Computed values

Task: estimate the r²SCAN result for Fe4Ni5Zn in #12.
Answer: crystallographic density D_x 8.55 g cm⁻³, E_compound − E_competing phases 35 meV/atom, crystal binding energy relative to isolated atoms 4.44 eV per atom and total DOS at the Fermi energy 0.66 per eV per atom

As measured, GaAs (zinc blende, F-43m) has a hole mass of 0.5 m_e.
Q: What does HSE06 with spin-orbit coupling where it matters, averaged at 300 K, over all directions give for wurtzite GaAs in P63mc?
A: The HSE06 mean hole effective mass m_h* is 0.39 m_e.

Q: What does r²SCAN+rVV10 give for the (01-12) surface of α-Hg in R-3m?
A: The specific surface energy is 0.50 J/m2.

Task: estimate the r²SCAN+rVV10, without spin-orbit coupling, at 300 K result for Ag2InGaTe2Se2 in C2.
Answer: DOS effective mass of electrons m_de 0.08 m_e and hole density-of-states effective mass 1.14 m_e

Task: estimate the the study of adsorption in HSE06 (starting from r²SCAN+rVV10's structures) result for the (010) surface plane of InS3Sb in #36.
Answer: E_ad of H using HSE06 1.05 eV

Task: estimate the HSE06 with spin-orbit coupling result for GaIn3P4 in #215.
Answer: difference between the direct and fundamental band gaps (HSE06+SOC) 0.00 eV and HSE06 band gap reduction due to spin-orbit coupling 0.04 eV

Q: What does derived from HSE06, and from the study of doping limits (r²SCAN, against HSE06's band edges) give for CdHg3Te4 in #215?
A: The energy span from the hole-doping limit to the electron-doping limit is 1.24 eV.

Q: What does the study of doping limits (r²SCAN+rVV10, against HSE06's band edges) give for defect chalcopyrite HgIn2Te4?
A: The n-type pinning energy below the CBM is 0.03 eV and the p-type Fermi level limit above E_v is 0.35 eV.

When In6O12W (R-3) is measured, the volume is 12.19 Å³/atom (diffraction).
Q: What does HSE06 give for In6O12W in #148?
A: The cell volume per atom is 12.3 Å³/atom.

Task: estimate the DD-RSH-CAM with spin-orbit coupling result for ABW-type AlO4RbSi.
Answer: offset of the lowest direct gap above the band gap calculated with DD-RSH-CAM 0.00 eV

Q: What does r²SCAN give for C16Ta8VZr7 in #2 (without spin polarization)?
A: The cell volume per atom is 11.8 Å³/atom.

Task: estimate the BEEF-vdW, on RPBE's structures result for the (0001) surface of hcp Hf in P63/mmc (slab: large).
Answer: energy of adsorption E_ad of hydrogen at the BEEF-vdW level -0.99 eV, BEEF-vdW adsorption energy of OH -2.54 eV and ΔE_H* − ΔE_OH* (BEEF-vdW) 1.55 eV

Q: What does QSGW give for AlNO2Zn2 in #36?
A: The computed bandgap energy is 4.98 eV.

Task: estimate the r²SCAN result for the (11-24) surface plane of BaO6SiTe in #149.
Answer: specific surface energy 0.93 J/m2

Q: What does r²SCAN+rVV10 give for CrISe in #59?
A: The cell volume per atom is 27.4 Å³/atom.

Task: estimate the r²SCAN+U+rVV10 result for LiNa2Ni3O6 in #2.
Answer: total magnetic moment per atom 0.00 μB/atom

Q: What does the study of adsorption in HSE06+D4 (starting from r²SCAN's structures) give for the (11-1) surface plane of wolframite-type O4ScTa in #13 (slab: large)?
A: The adsorption energy E_ads of OH calculated using HSE06 with the D4 dispersion correction is 1.72 eV.

Task: estimate the r²SCAN result for Mg4PdSr in #51.
Answer: cell volume per atom 25.0 Å³/atom

Task: estimate the r²SCAN result for the (100) surface plane of CO4Ti8 in #115.
Answer: specific surface energy 1.49 J/m2

In the lab, SbY (Fm-3m) shows a density of 5.97 g/cm³ (cubic) and a cohesive energy of 911 kJ/mol (heats of formation).
Task: estimate the r²SCAN result for rock-salt SbY in #225.
Answer: crystallographic density D_x 5.84 g cm⁻³, crystal binding energy relative to isolated atoms 4.73 eV per atom and total DOS at the Fermi energy 0.108 per eV per atom

Q: What does r²SCAN+rVV10 give for Cu2MgSSiTe3 in #8?
A: The crystallographic density D_x is 4.97 g cm⁻³, the E_compound − E_competing phases is 88 meV/atom and the crystal binding energy relative to isolated atoms is 3.59 eV per atom.

Task: estimate the r²SCAN+rVV10 result for I2P4S3 in #2.
Answer: compression modulus 10 GPa

Task: estimate the r²SCAN result for CuGe24P6PdSi32 in #1.
Answer: crystallographic density D_x 3.75 g cm⁻³, E_compound − E_competing phases 76 meV/atom and crystal binding energy relative to isolated atoms 4.21 eV per atom

Task: estimate the r²SCAN result for CuLaOS in #129.
Answer: shear modulus 43 GPa and Young's modulus E 112 GPa